Simulation summary

MACE-MPA-0 (machine-learned potential) gives LaRu$_{3}$Si$_{2}$ [P6/mmm, no. 191] a V/N of 17.0 Å³/atom. When LaRu3Si2 (P63/m) is measured, the volume is 16.55 Å³/atom (diffraction).

GFN1-xTB (tight binding) gives alpha-PbO2-type TiO$_{2}$ (uniaxial [001] strain of +1%) a V/N of 9.2 Å³/atom. In the lab, unstrained TiO2 (P42/mnm) shows a volume of 10.39 Å³/atom (300 K, diffraction).

PET-OMAD-S (machine-learned potential) gives InGa$_{3}$Al$_{2}$P$_{6}$ [P3m1, no. 156] a lowest zone-center optical phonon frequency (negative if imaginary) of 40.76 1/cm.

PBE0@PBE gives a 2D sheet of Bi$_{2}$S$_{3}$ (biaxially strained in plane by -1%) a calculated band-gap energy of 2.41 eV.

DFT-PBE predicts that gamma′-Fe$_{4}$C (uniaxial [111] strain of +1.5%) has a V/N of 10.8 Å³/atom.

DFT-PBE gives LaYCo$_{4}$P$_{4}$ [C2/m, no. 12] (FM state) an electronic DOS in a window of about ±0.2 eV centered on the Fermi energy of 0.453 states/eV per atom, a spin polarization P close to the Fermi level of 0.41 % and a maximum local spin moment of 0.740 μ_B.

MACE-MPA-0 (machine-learned potential) gives ordered W$_{0.5}$Mo$_{0.5}$O$_{3}$ [Amm2, no. 38] (under 3 GPa pressure) a V/N of 14.3 Å³/atom.

DFT (LDA) gives Ga3AsSb2 [I-4m2] (+3% biaxial strain in the (001) plane) (remark: doubtful) an elastic strain energy of 13.05 meV/atom.

rVV10 gives InB2N2P [Cm] a calculated direct band gap of 1.572 eV.

PET-OMat-S (machine-learned potential) gives Fe$_{2}$Co$_{4}$AgSi [R$\bar{3}$m, no. 166] a lowest zone-center optical phonon frequency (negative if imaginary) of 129.6 1/cm.

vdW-DF-cx predicts that WSSe [R3m, no. 160] (under 2 GPa pressure) has a V/N of 18.1 Å³/atom.

vdW-DF-cx gives ordered GaTe$_{0.25}$Se$_{0.75}$ [P3m1, no. 156] (uniaxial [11$\bar{2}$0] strain of +1.2%) an average electron effective mass of 0.08 m_0.

MACE-MPA-0+D3(BJ) (machine-learned potential) predicts that trigonal Se (uniaxial [0001] strain of -2%) (remark: doubtful: it relaxed to a cell whose proportions differ from the given one's by over 8%) has an elastic strain energy of 1.113 meV/atom and a tension-positive uniaxial stress of -0.619 GPa.

DFT-PBEsol predicts that ordered Si$_{2.5}$Ge$_{0.5}$N$_{4}$ [Pm, no. 6] (uniaxial [100] strain of +1.5%) (remark: doubtful) has an average electron effective mass of 0.46 m_0.

DFT-PBE gives Mo$_{2}$CuAl [P4/mmm, no. 123] a V/N of 14.6 Å³/atom.

DFT-PBEsol gives cubic KNbO$_{3}$ (under biaxial strain of +0.75% in the (001) plane) a lowest zone-center optical phonon frequency (negative if imaginary) of -234.1 1/cm, an average high-frequency dielectric constant of 6.583, an orientationally averaged refractive index in the long-wavelength limit of 2.566 and a linear birefringence (e-ray index minus o-ray index) of -0.010. Experimentally, unstrained KNbO3 (Amm2) has a refractive index of 2.3. Experimentally, unstrained KNbO3 (Pm-3m) has an electronic permittivity of 4.69. Experimentally, unstrained KNbO3 (orthorhombic, Amm2) has a size of the birefringence of 0.1789 (single crystal, at 532 nm).

DFT-PBEsol gives rocksalt LiCl [Fm$\bar{3}$m, no. 225] ((110) in-plane biaxial strain of +4.5%, no out-of-plane cell relaxation) an elastic strain energy of 14.78 meV/atom and a direction-averaged in-plane stress σ$_{ip}$ (positive for tension) of 3.141 GPa.

HSE06@PBE predicts that ordered Hf$_{0.5}$Zr$_{0.5}$O$_{2}$ [P$\bar{4}$m2, no. 115] (uniaxial [110] strain of +2%) has a calculated direct band gap of 6.213 eV.

DFT (LDA) predicts that SnZnS$_{2}$ [R3m, no. 160] has an average electron effective mass of 0.41 m_0.

DFT-PBEsol gives Sr [Im-3m] an electronic DOS in a window of about ±0.2 eV centered on the Fermi energy of 1.142 states/eV per atom, a mean Fermi speed of 2.852 10⁵ m/s, a Hill shear modulus of 7.05 GPa, a Young's modulus (Voigt–Reuss–Hill average) of 17.86 GPa, a C$_{11}$ of 15.41 GPa and a C$_{12}$ of 11.39 GPa. Experiment gives Sr (α (A1), Fm-3m) a shear modulus of 6.03 GPa (298 K) and a Young's modulus of 15.7 GPa (298 K).

DFT-r2SCAN gives La2SbO2 [I4/mmm] (on the lattice of La2BiO2) a mean NN distance of 2.642 angstrom and a mean distance d$_{avg}$ of the 20 nearest atoms from the Sb site of 3.936 angstrom.

DFT-r2SCAN gives TiTa$_{2}$NbC$_{4}$ [C2/m, no. 12] (uniaxial [100] strain of +2%) an electronic DOS in a window of about ±0.2 eV centered on the Fermi energy of 0.310 states/eV per atom, an elastic strain energy of 6.648 meV/atom and a tension-positive uniaxial stress of 9.700 GPa.

EAM (force field) predicts that Fe$_{2}$Co$_{2}$Pd [R3m, no. 160] has a lowest zone-center optical phonon frequency (negative if imaginary) of 62.35 1/cm.

PBE0@PBE predicts that ReO3-type WO$_{3}$ (under biaxial strain of +2% in the (001) plane) has a calculated band-gap energy of 2.66 eV. Experimentally, unstrained WO3 (γ, monoclinic I) has a band gap of 2.6 eV (298 K).

MACE-MPA-0 (machine-learned potential) predicts that PbTaNb$_{2}$O$_{6}$ [Amm2, no. 38] has a ΔE$_{f}$ of -2.06 eV/atom.

DFT (LDA) gives Sn$_{6}$SSe$_{3}$Te$_{2}$ [Pm, no. 6] a ΔE$_{f}$ of -0.34 eV/atom.

B3LYP gives NiWO$_{4}$ [P2/c, no. 13] (FM state) a calculated band-gap energy of 3.29 eV. Measurements on NiWO4 (P2/c) find an optical gap of 3.0 eV (from a Tauc plot that assumes an indirect gap, at room temperature, by optical absorption, on a platelet of compacted powder).

MACE-MPA-0 (machine-learned potential) predicts that Pd$_{2}$NiAg$_{2}$Cu$_{7}$ [Pmm2, no. 25] (remark: without LO-TO splitting) has a highest-frequency Γ mode without LO–TO splitting of 218 1/cm.

DFT-PBEsol predicts that Eu2PtAu [Fm-3m] (+2.4% biaxial strain in the (001) plane, other dimensions held) has a mean Fermi speed of 2.124 10⁵ m/s, a maximum local spin moment of 6.528 μ_B, an elastic strain energy of 11.50 meV/atom and a direction-averaged in-plane stress σ$_{ip}$ (positive for tension) of 3.576 GPa.

DFT-PBE predicts that CoNiTe2 [P-3m1] (at 5 GPa) has a lowest zone-center optical phonon frequency (negative if imaginary) of 105.2 1/cm.

GW (G₀W₀@PBE) gives Y$_{3}$GaN$_{4}$ [P3m1, no. 156] a calculated band-gap energy of 1.48 eV.

PBE+U predicts that MgFeAs$_{2}$O$_{7}$ [C2, no. 5] has a maximum local spin moment of 3.770 μ_B.